First-principles data

PET-OMat-S (machine-learned potential) run on Ti₂CN in No. 164 finished: mean atomic volume = 9.9 Å3/atom
PBE+D3(BJ) run on Janus SnSSe in No. 156, at 3 GPa finished: mean atomic volume = 22.3 Å3/atom
PBEsol run on RuCo5 in C2/m finished: mean atomic volume = 10.9 Å3/atom
MACE-MPA-0 (machine-learned potential) run on CdSiO₃ (cadmium metasilicate) in No. 148, at 2 GPa finished: mean atomic volume = 10.6 Å3/atom; vs measured: CdSiO3 (P21/c) at ambient pressure: volume = 12.62 Å³/atom (293 K, diffraction)